Calculations on ordered Sn₀.₂₅Ge₀.₂₅Si₀.₅O₂ in No. 10 with rigid-ion Morse (force field) (remark: without LO-TO splitting) yield a highest Γ-point phonon frequency of 969 cm^-1.
As measured, GeSe (gamma, hexagonal layered, P63mc) has a highest zone-centre phonon of 269 cm⁻¹ (Raman spectroscopy). Calculations on rhombohedral GeSe with optB88-vdW (remark: without LO-TO splitting) yield a highest Γ-point phonon frequency of 147 cm^-1.
Measurements on ZnO (P63mc) find a highest zone-centre phonon of 552 cm⁻¹ (the silent B1 mode, at 10 K, by inelastic neutron scattering, on a single crystal). Calculations on ZnO with DFT-PBE (remark: without LO-TO splitting) yield a highest Γ-point phonon frequency of 511 cm^-1.
With DFT-PBE, we obtain for AlNbO₄ in No. 115 (remark: without LO-TO splitting) a highest Γ-point phonon frequency of 709 cm^-1.
Calculations on La₂Ag₄CaCd in No. 123 with MACE-MPA-0 (machine-learned potential) (remark: without LO-TO splitting) yield a highest Γ-point phonon frequency of 156 cm^-1.
In experiments on Ge0.25Si0.75 (diamond-type random alloy, Fd-3m), the highest zone-centre phonon is 502 cm⁻¹ (film, 300 K, Raman scattering). With Tersoff (force field), we obtain for ordered Ge₀.₂₅Si₀.₇₅ in No. 42 (-1.5% uniaxial strain along [001], other dimensions held) (remark: without LO-TO splitting) a highest Γ-point phonon frequency of 562 cm^-1.
Calculations on ZrMoN₂ in No. 123 with PET-OMat-S (machine-learned potential) (remark: without LO-TO splitting) yield a highest Γ-point phonon frequency of 477 cm^-1.
Calculations on cubic Laves phase Au₂Pb (-1% biaxial strain in the (001) plane) with DFT-PBEsol (remark: without LO-TO splitting) yield a highest Γ-point phonon frequency of 189 cm^-1.